First-principles data

* BeCd3S4 [#121]: HSE calculated minimum direct band gap 2.723 eV, orientationally averaged effective hole mass (harmonic average) 0.438 m_0
* Rb4TeSSe4 [#8]: GGA-PBEsol calculated minimum direct band gap 0.892 eV
* Pb2SiO4 [Pnma]: HSE calculated minimum direct band gap 4.480 eV
* CuAuInAlTe4 [#82], +1.6% biaxial strain in the (110) plane, other dimensions held: HISS calculated minimum direct band gap 1.030 eV, strain energy 5.804 meV/atom, mean biaxial stress (tension positive) 1.877 GPa
* Li2BiSbS2Cl4 [#38]: rev-vdW-DF2 calculated minimum direct band gap 2.141 eV
* CuAlSnSe4 [#82]: GGA-PBEsol calculated minimum direct band gap 0.455 eV
* Ge4Se3Te [Pm]: evGW@r2SCAN calculated minimum direct band gap 1.282 eV
* K2MgCl2I2 [#139], at 1 GPa: MN12-SX calculated minimum direct band gap 4.944 eV, median of the energy distribution of optical transitions 9.245 eV
* KP3O8 [#12]: GGA-PBEsol calculated minimum direct band gap 4.793 eV
* GeZr3SnO10 [#160]: SCAN+rVV10 calculated minimum direct band gap 2.857 eV
* C14H14Cl2N2OHg [#2]: HSE06+D3 calculated minimum direct band gap 2.928 eV
* Ge4OF6 [#146]: r2SCAN+rVV10 calculated minimum direct band gap 4.428 eV
* W3MoSe8 [P-6m2]: r2SCAN+D3(BJ) calculated minimum direct band gap 1.316 eV
* In2Ga2Al2PN5 [#5]: HSE calculated minimum direct band gap 1.306 eV
* sulphur dioxide (SO2) [#41], at 1 GPa: GW (G0W0@r2SCAN) calculated minimum direct band gap 7.213 eV
* rock-salt yttrium nitride: evGW0@r2SCAN calculated minimum direct band gap 1.361 eV [lab value: smallest direct gap = 1.45 eV (powder, optical absorption edge)]